Calculated properties

r2SCAN gives MgYCu4 [F-43m, cubic] (remark: without LO-TO splitting) an ω_max(Γ) of 256 cm⁻¹.

HSE12 predicts that GeTiO4 [Cc, monoclinic] (+2% biaxial strain in the (100) plane) (remark: without LO-TO splitting) has an ω_max(Γ) of 1073 cm⁻¹.

PET-OMat-S (machine-learned potential) predicts that D022 Pd3In (+2.25% uniaxial strain along [110]) (remark: without LO-TO splitting) has an ω_max(Γ) of 189 cm⁻¹.

r2SCAN predicts that Pd4Ag3 [I4/mmm, tetragonal] (on the lattice of Au4Ag3) (remark: without LO-TO splitting) has an ω_max(Γ) of 156 cm⁻¹.

r2SCAN predicts that ZrTiP2O [C2/m, monoclinic] (remark: without LO-TO splitting) has an ω_max(Γ) of 602 cm⁻¹.

PBEsol gives ZnTe [F-43m] (+1% uniaxial strain along [111]) (remark: without LO-TO splitting) an ω_max(Γ) of 180 cm⁻¹. In the lab, unstrained ZnTe (zinc blende, F-43m) shows a highest zone-centre phonon of 177 cm⁻¹ (single crystal, 300 K, off-resonance Raman).

LDA predicts that ZrTiPt2Si2 [P-4m2, tetragonal] (remark: without LO-TO splitting) has an ω_max(Γ) of 357 cm⁻¹.

r2SCAN predicts that Ba2La4SO7 [R3m, rhombohedral] (+3% biaxial strain in the (0001) plane) (remark: without LO-TO splitting) has an ω_max(Γ) of 444 cm⁻¹.

rVV10 predicts that ScGeSe3 [Cmc2_1, orthorhombic] (remark: without LO-TO splitting) has an ω_max(Γ) of 257 cm⁻¹.

r2SCAN predicts that Zn3STe2 [Imm2, orthorhombic] (remark: without LO-TO splitting) has an ω_max(Γ) of 298 cm⁻¹.

r2SCAN gives Rb2BaThS4 [P2/m, monoclinic] (on the lattice of Rb2BaThSe4) (remark: without LO-TO splitting) an ω_max(Γ) of 264 cm⁻¹.

r2SCAN gives Ba2MgCd3Ge4 [C222, orthorhombic] (-1% biaxial strain in the (001) plane) (remark: without LO-TO splitting) an ω_max(Γ) of 246 cm⁻¹.

r2SCAN gives YTlSnI6 [P312, trigonal] (remark: without LO-TO splitting) an ω_max(Γ) of 159 cm⁻¹.

PET-OMat-S (machine-learned potential) predicts that La3CuAl3Si2 [P-62m, hexagonal] (remark: without LO-TO splitting) has an ω_max(Γ) of 267 cm⁻¹.

PBEsol gives Fe7Ga [I4/mmm, tetragonal] (+1.5% biaxial strain in the (110) plane) (remark: without LO-TO splitting) an ω_max(Γ) of 303 cm⁻¹.

PBEsol predicts that SrAgSi3 [I4mm, tetragonal] (remark: without LO-TO splitting) has an ω_max(Γ) of 354 cm⁻¹.